First-principles data

formula  space group  theory  remark  volume [Å³/atom]  measured
BeZnSe2  No. 122  PBE  -  20  -
inverse Heusler Mn2RuSi  No. 216  PBEsol  doubtful  12  -
MoMnCo2P2  No. 31  SevenNet-l3i5 (machine-learned potential)  -  12  -
CeAl3  Pm-3m  r2SCAN  -  20  -
vanadium dioxide(B)  -  PET-OMat-S (machine-learned potential)  -  12  volume 11.42 Å³/atom (diffraction)
TiGeSi2N4O2  No. 1  PBE  -  14  -
ScInSe3  P3m1  PET-MAD-S 1.6+D3(BJ) (machine-learned potential)  -  27  -
NaHFCl  No. 160  PBE  -  19  -
half-Heusler ScNiSb  F-43m  SevenNet-0+D3(BJ) (machine-learned potential)  -  18  -
In2GaSe4  No. 156  PBE+D3(BJ)  -  27  -
Sb2STe2  No. 160  PET-OMAD-S+D3(BJ) (machine-learned potential)  -  27  -
B20 NiSi  P213  PBE  -  12  NiSi (Pnma): volume 12.09 Å³/atom (diffraction)
ordered SnS1.5Te0.25Se0.25  No. 160  PBE+D3(BJ)  -  25  -
PtNi2  No. 71  SevenNet-l3i5 (machine-learned potential)  -  13  -
Ti2N2O  No. 9  PBE  -  11  -
W  Im-3m  r2SCAN  -  16  volume 15.85 Å³/atom (diffraction)
InGa5Al2P6Sb2  Pm  AM05  -  23  -
indium tantalate  No. 63  PET-MAD-S 1.6 (machine-learned potential)  -  15  InTaO4 (P2/c): volume 11.98 Å³/atom (diffraction)
MgGeTi2O6  No. 146  PBE  -  11  -
B2 MgAg  No. 221  PBE+D4  -  18  volume 18.00 Å³/atom (diffraction)
Ge2BiSbTe5  Cm  PET-OMat-S (machine-learned potential)  -  33  -
Cu3TaSe2S2  Cmm2  PBEsol  -  21  -
cubic mercury telluride  No. 216  PBE  -  37  volume 33.70 Å³/atom (diffraction)
Pb3S2Se  No. 71  MACE-MPA-0 (machine-learned potential)  -  28  -
indium monotelluride  No. 12  PET-OMAD-S (machine-learned potential)  -  30  InTe (Fm-3m): volume 29.22 Å³/atom (diffraction)
TiVMo6N8  P-3m1  PBEsol  -  10  -
PdPtTe2  No. 11  PBEsol  -  22  -
ZnInAlO4  No. 74  SevenNet-l3i5 (machine-learned potential)  -  12  -
Hg2Mg3S4Se  R3m  PBEsol  -  24  -
ordered Sn0.5Ge0.5O2  No. 119  MACE-MPA-0 (machine-learned potential)  -  13  -
Cs5AgS3  P-62m  PBE  -  43  -
AlInGaSe2S  No. 8  PBE+D3(BJ)  -  25  -